Formula & Symmetry & Functional & Volume [Å³ per atom] & measured \\
\hline
Hf & #223 & PBEsol & 21.4 & Hf (P63/mmc): volume = 22.38 Å³/atom (diffraction) \\
Ir1 V2 & #139 & HSE06 & 13.2 & - \\